Calculated properties

RhNb in Pmma by PET-OMAD-S (machine-learned potential) => volume 15.3 Å³/atom; vs expt.: RhNb (P4/mmm): volume 15.38 Å³/atom (diffraction)
Al2Ga2NSb3 in C2 by PBEsol => incompressibility 70 GPa
GaFe2AgTe4 in Aem2 by PBEsol (remark: not the ground state) => theoretical density 6.026 g/cc, average nearest-neighbor distance 2.573 Å, a-axis lattice constant 8.533 Å, lattice parameter b 8.541 Å, c-axis lattice parameter 12.10 Å
C3H6N10O3 in P1, at 2 GPa by MACE-MPA-0+D3(BJ) (machine-learned potential) => volume 9.4 Å³/atom; vs expt.: C3H6N10O3 (P1) at ambient pressure: volume 9.53 Å³/atom (296 K, diffraction)